Calculated properties

At the r2SCAN level, N10 Si2 Ta2 Ti5 [R-3m, rhombohedral] shows an energy of formation of -1.6 eV per atom. At the r2SCAN level, La2YGa intermetallic [P4/mmm, tetragonal] shows an energy of formation of -0.3 eV per atom. According to r2SCAN, F3 In6 O9 Tl1 [P1, triclinic] has an energy of formation of -1.9 eV per atom. According to r2SCAN, CuBe2AlS4 (copper beryllium aluminum sulfide) [Pmn21, orthorhombic] has an energy of formation of -1.1 eV per atom. According to r2SCAN+rVV10, ZrCu2As2 (zirconium copper arsenide) [P-3m1, trigonal] has an energy of formation of -0.6 eV per atom. When Bi2S3 (Pnma) is measured, the formation enthalpy is -143.1 kJ/mol (298 K, tabulated standard enthalpy of formation). At the HSE06+D3 level, bismuth(III) sulfide [Pnma, orthorhombic] shows an energy of formation of -0.4 eV per atom. According to r2SCAN+rVV10, Bi1 Cl1 Hf1 S3 [Pnma, orthorhombic] has an energy of formation of -1.3 eV per atom. At the r2SCAN+rVV10 level, C8 O15 S1 [P21, monoclinic] shows an energy of formation of -1.3 eV per atom. According to r2SCAN, RbTlCa2Re2O10 [P4/nmm] has an energy of formation of -2.2 eV per atom. At the r2SCAN level, TaNi4Al3 [R-3m] shows an energy of formation of -0.5 eV per atom. At the r2SCAN+rVV10 level, Al2Te5 (aluminum telluride) [C2/m, monoclinic] shows an energy of formation of -0.4 eV per atom. According to rev-vdW-DF2, Sr3Ir intermetallic [Cmcm, orthorhombic] has an energy of formation of -0.2 eV per atom. At the r2SCAN+rVV10 level, Na3Nb2O4 (sodium niobium oxide) [P-3m1, trigonal] shows an energy of formation of -2.2 eV per atom. When V5O9 (P-1) is measured, the formation enthalpy is -3393 kJ/mol (powder, 298.15 K, combustion calorimetry). At the r2SCAN level, V5O9 (vanadium oxide) [C2/c, monoclinic] shows an energy of formation of -2.6 eV per atom. At the r2SCAN level, Zr32N43 [P-1] shows an energy of formation of -1.8 eV per atom. According to r2SCAN, Ba2Pt [P-3m1] has an energy of formation of -0.7 eV per atom.